First-principles data

YAlCl6 (C2) (+1% biaxial strain in the (001) plane) was studied in rev-vdW-DF2, where its theoretical minimum direct band gap equals 4.323 eV. Within r²SCAN+rVV10, BSe (#42) is found to have an E_onset (α = 10 μm⁻¹) of 3.655 eV, a reflectance at 589 nm of 22.18 %, a refractive index at a wavelength of 589 nm of 2.780, an extinction coefficient κ (λ = 589 nm) of 0.000, a refractive index at a wavelength of 193 nm of 2.495 and an extinction coefficient κ (λ = 193 nm) of 2.659. MgMnSi (#129) (-1.2% uniaxial strain along [001]) was studied in DFT-LDA, where its theoretical electronic band gap equals 0.00 eV. Within SevenNet-l3i5 (machine-learned potential), B19 TiPd (Pmma) (-2.4% uniaxial strain along [100]) is found to have a cell volume per atom of 15.8 Å3/atom. As measured, unstrained TiPd (Pm-3m) has a volume of 16.08 Å³/atom (diffraction). Hf2VNiSi4 (#25) was studied in MS-PBEl, where its average DOS within approximately ±0.2 eV of the Fermi level equals 0.492 states/eV per atom. Within r²SCAN+rVV10, Hg4Zn4S7Se (#156) is found to have a me* of 0.09 m_0. Within r2SCAN meta-GGA, NiAs-type AlP (-0.75% biaxial strain in the (11-20) plane) is found to have a cell volume per atom of 15.8 Å3/atom. Within SevenNet-l3i5 (machine-learned potential), In4SiS4 (Cc) (+1% uniaxial strain along [010]) is found to have a cell volume per atom of 27.0 Å3/atom. Within PET-OMat-S (machine-learned potential), AuGaS2 (#84) (on the lattice of AuAlS2) is found to have a C44 of 5.72 GPa, a ν_VRH of 0.241, an isotropic aggregate VP of 1.951 km s⁻¹, an aggregate shear-wave velocity VS of 1.140 km s⁻¹ and a Debye temperature from elastic wave velocities of 122.0 K. Within MACE-MPA-0 (machine-learned potential), NiPtOCl2 (#15) (remark: doubtful: it relaxed to a cell whose proportions differ from the given one's by over 8%) is found to have a Hill-averaged shear modulus GH of 8.64 GPa, an E_Hill of 23.42 GPa, a ν_VRH of 0.355, an isotropic aggregate VP of 2.697 km s⁻¹, an aggregate shear-wave velocity VS of 1.279 km s⁻¹ and a Debye temperature from elastic wave velocities of 154.3 K. Within r2SCAN meta-GGA, Cs2PbCl5Br (#107) is found to have a C33 of 17.41 GPa, a C44 of 8.20 GPa, a ν_VRH of 0.271, an isotropic aggregate VP of 2.245 km s⁻¹, an aggregate shear-wave velocity VS of 1.258 km s⁻¹ and a Debye temperature from elastic wave velocities of 129.3 K. Ga6N3As2Sb (#8) was studied in DFT (PBEsol), where its enthalpy of formation equals -0.14 eV atom⁻¹. Pb2TiO4 (#139) (at 3 GPa) was studied in HSE06 hybrid DFT, where its cell volume per atom equals 13.7 Å3/atom. Within r²SCAN0, orpiment (As2S3) (P21/c) (+2% biaxial strain in the (010) plane, other dimensions held) is found to have a theoretical minimum direct band gap of 3.910 eV. Experiment gives unstrained As2S3 (phase not stated) a smallest direct gap of 2.9 eV (single crystal, 10 K, strong direct-transition edge, optical absorption). Within PET-OMAD-S+D3(BJ) (machine-learned potential), Mg2Zn3SeSTe3 (#20) is found to have a cell volume per atom of 25.8 Å3/atom. Within r2SCAN meta-GGA, Mn2NiMoO6 (#146) (remark: doubtful) is found to have a magnetization M of 0.80 Bohr magnetons per atom. CO2 (#167) (at 1 GPa) was studied in DFT-LDA, where its cell volume per atom equals 11.5 Å3/atom. Experiment gives CO2 (Pa-3) at ambient pressure a volume of 14.82 Å³/atom (150 K, diffraction). MoAl5 (P6322) was studied in r2SCAN meta-GGA, where its enthalpy of formation equals -0.27 eV atom⁻¹. Within WC, Ga2ScAlO6 (#12) is found to have a theoretical electronic band gap of 1.66 eV. Within r2SCAN meta-GGA, Nb3VO8 (#47) is found to have a cell volume per atom of 11.5 Å3/atom. Within DFT (PBEsol), Zn4SSePo2 (#121) (+1% uniaxial strain along [110]) is found to have a cell volume per atom of 25.6 Å3/atom. Within TM, Ta3WAs4 (#8) is found to have an average DOS within approximately ±0.4 eV of the Fermi level of 0.413 states/eV per atom. Within HSE06 hybrid DFT, Y4AsSb2Se (#10) is found to have an enthalpy of formation of -1.67 eV atom⁻¹. Within r2SCAN meta-GGA, SnGe2S4Te2 (#8) (on the lattice of Ti2SnS4Te2) is found to have a theoretical electronic band gap of 0.00 eV. CsRb2TcO4 (I-4) was studied in DFT (PBEsol) (remark: doubtful), where its hole effective mass (harmonic mean over directions) equals 4.752 m_0. C36H30S6 (#2) was studied in HSE06+D3, where its mass per unit volume equals 1.393 g/cm³, its mean NN distance equals 1.209 angstrom, its cell parameter a equals 5.148 angstrom, its lattice constant b equals 8.240 angstrom, its length of lattice vector c equals 19.07 angstrom and its average S-site bond length (2 nearest neighbors) equals 1.769 angstrom. NiAu8In5 (#38) was studied in SOGGA, where its average DOS within approximately ±0.4 eV of the Fermi level equals 0.330 states/eV per atom. In3TiSn2O6 (#15) was studied in r2SCAN meta-GGA, where its enthalpy of formation equals -1.54 eV atom⁻¹. Within HSE06 hybrid DFT, Ga4As3Bi (#215) is found to have a cell volume per atom of 24.8 Å3/atom. Within MACE-MPA-0 (machine-learned potential), HfPdAg (#107) is found to have a cell volume per atom of 18.0 Å3/atom. MnFeAu4Ga2 (#123) was studied in PBEsol+DMFT, where its max. long-lived d moment (PM state) equals 3.726 μ_B and its largest instantaneous d-shell magnetic moment equals 3.832 μ_B. V4Cr (#166) was studied in HSE06 hybrid DFT, where its theoretical electronic band gap equals 0.00 eV.